First-principles data

Task: estimate the MACE-MPA-0 (machine-learned potential) result for BaMgZnGa2 [I-4m2, #119] (uniaxially strained by +1% along [110]).
Answer: energy difference ΔE with respect to the unstrained lattice 0.318 meV/atom and σ (uniaxial, tension positive) 0.424 GPa

Q: What does GFN1-xTB (tight binding) give for zinc-blende InP [F-43m] (+2% biaxial strain in the (110) plane)?
A: The mean atomic volume is 27.3 A^3/atom.
When unstrained InP (F-43m) is measured, the volume is 25.41 Å³/atom (diffraction).

Q: What does SevenNet-0 (machine-learned potential) give for La2Al3Ge [Pmm2, #25]?
A: The mean atomic volume is 24.4 A^3/atom.

Task: estimate the rVV10 result for Sb2Se2BrCl [Cm, #8].
Answer: E_form -0.59 eV atom⁻¹